C10H5FO3 (P-1): calculated and measured properties

Volume. Calculations give 9.67 Å³/atom with r2SCAN+rVV10. In the lab it is 10.53 Å³/atom (293 K, diffraction).